DFT results

Formula	Symmetry	System	measured	Theory	Remark	Result
rhombohedral ordered AlP0.8Sb0.2	R3m, #160	-	-	DFT (r2SCAN)	-	density ρ 2.854 g cm⁻³; avg. NN distance r_NN 2.395 Å; a 3.966 Å; c-axis length 48.77 Å; average distance from the P site to its 4 nearest neighbors 2.400 Å
tetragonal Ca4Cl3FAt4	I-42m, #121	-	-	SCAN+rVV10	-	calculated direct band gap 3.598 eV
RbAu3S2	P-3m1	on the lattice of RbAu3Se2	-	hybrid DFT (HSE06)	-	calculated direct band gap 3.179 eV
hexagonal YAu2Zn3	P6/mmm, #191	in the YNi2Zn3 lattice	-	hybrid DFT (HSE06)	-	calculated energy gap 0.0 eV
Zr4AgZn	P4/mmm	-	-	DFT-LDA	-	DOS within ~0.2 eV of E_F 0.865 states/eV per atom
Cu2HgPbSSe3	Cm	-	-	OFR2	-	cell volume per atom 24 Å^3/atom
tetragonal AgInCl4	I-4, #82	in the NaInCl4 lattice	-	GW (G0W0@HSE06)	-	calculated direct band gap 5.117 eV
PbGe9	I-4m2	-	-	DFT (PBEsol)	-	incompressibility 60 GPa
trigonal Co5Pd	P-3m1, #164	under 5 GPa	-	WC	-	net spin moment 1.4 μB per atom
YInO3	Pnma	+0.8% biaxial strain in the (010) plane	-	r2SCAN+D3(BJ)	-	lowest zone-center optical phonon frequency (negative if imaginary) 11.88 cm^-1; mean high-frequency relative permittivity 4.232; static refractive index n(0) averaged over directions 2.057
trigonal Y3ScC2Se2	P3m1, #156	-	-	WC	-	calculated energy gap 0.0 eV
Fr2Se3	Cmc21	-	-	DFT (PBEsol)	doubtful	static relative permittivity 10
rhombohedral HfSi3C4	R3m, #160	-	-	PET-OMAD-S (machine-learned potential)	-	lowest zone-center optical phonon frequency (negative if imaginary) 65.86 cm^-1
GaAl4N5	I4/m	at 4 GPa	-	HSE06+BSE	-	real part of the complex refractive index at 589 nm with excitonic effects 2.329
tetragonal Li2RaPbSe4	I-42m, #121	-	-	PET-MAD-S 1.6 (machine-learned potential)	without LO-TO splitting	top zone-centre optical mode 267 cm^-1
orthorhombic Cu2HgSnTe2Se2	Fmm2, #42	-	-	r2SCAN+SOC	-	E_f -0.2 eV per atom
InB4N3As2	R3m	-	-	HSE12	-	calculated energy gap 0.0 eV
Ruddlesden–Popper cesium tetrachlorocadmate	I4/mmm, #139	-	-	DFT (r2SCAN)	-	lowest zone-center optical phonon frequency (negative if imaginary) 43.88 cm^-1
tetragonal FeIr2Rh	I-4m2, #119	-	-	DFT (r2SCAN)	without LO-TO splitting	top zone-centre optical mode 214 cm^-1
monoclinic Na3ZnF6	C2/m, #12	-	-	PET-MAD-S 1.6 (machine-learned potential)	-	G_H 19.57 GPa; E_VRH 52.16 GPa; Poisson's ratio ν_H in the Hill approximation 0.333; longitudinal acoustic velocity (polycrystalline average) 4.862 km s⁻¹; v_t (polycrystal) 2.434 km s⁻¹; Debye characteristic temperature from elastic data 350.4 K
MnCoZn4	P4/mmm	-3% uniaxial strain along [100]	-	DFT (r2SCAN)	doubtful	lowest zone-center optical phonon frequency (negative if imaginary) 88.09 cm^-1
In3Al2As3P2	Cm	-	-	DFT (r2SCAN)	-	E_f -0.5 eV per atom
monoclinic Ca2Bi2O7	C2/m, #12	-	-	DFT (r2SCAN)	-	cell volume per atom 17 Å^3/atom
Cu3Au-type Pt3In	-	-	-	WC	-	DOS within ~0.2 eV of E_F 0.771 states/eV per atom; ⟨v_F⟩ 3.887 10⁵ m/s
orthorhombic ordered Mg0.875Hg0.125O	Pmmm, #47	-	-	revTPSS	doubtful	hole eff. mass (directional harmonic avg.) 0.896 m_0
tetragonal BaInGa3	I-4m2, #119	+3% biaxial (001) strain at constant perpendicular cell length	-	DFT (PBEsol)	-	lowest zone-center optical phonon frequency (negative if imaginary) 49.74 cm^-1
tetragonal BaMgBiF	P4/nmm, #129	under biaxial strain of +2% in the (001) plane	unstrained BaMgBiF (LaOAgS-type (1111) tetragonal, P4/nmm): band gap = 0.9 eV (powder, diffuse reflectance)	optB88-vdW	-	calculated energy gap 1.2 eV
rhombohedral CsNa2LaCl6	R3, #146	-	-	PET-OMAD-S (machine-learned potential)	-	incompressibility 15 GPa
cubic LiNbRhGa	F-43m, #216	-	-	RPA@r2SCAN	-	E_f -0.5 eV per atom
monoclinic K2HOCl	P21/m, #11	-	-	DFT (PBEsol)	-	E_f -1.6 eV per atom
tetragonal ZrNb2W	P4/mmm, #123	-	-	vdW-DF-cx	-	DOS within ~0.2 eV of E_F 1.307 states/eV per atom; ⟨v_F⟩ 4.207 10⁵ m/s
GaAl2BAs4	R3m	-	-	DFT (r2SCAN)	-	cell volume per atom 21 Å^3/atom